{"formula": "cubic double perovskite barium magnesium tungstate", "xc": "PBE+U", "remark": "the highest of several", "LO phonon frequency at Γ [cm^-1]": 676}
{"formula": "samarium scandium oxide", "sg": "Pnma, orthorhombic", "measured": "SmScO3 (Pnma): optical gap 5.55 eV (from extrapolating the direct absorption edge, at an unstated temperature, by spectroscopic ellipsometry, on a film)", "xc": "optB86b-vdW", "remark": "4f levels left out", "theoretical smallest direct gap [eV]": 4.43}
{"formula": "calcite-type vanadium(III) borate", "measured": "volume 8.64 Å³/atom (diffraction)", "xc": "HSE06+D3", "volume [Å^3/atom]": 8.8}
{"formula": "kamiokite (Mo3Fe2O8)", "measured": "volume 11.16 Å³/atom (diffraction)", "xc": "revPBE", "volume [Å^3/atom]": 11.4}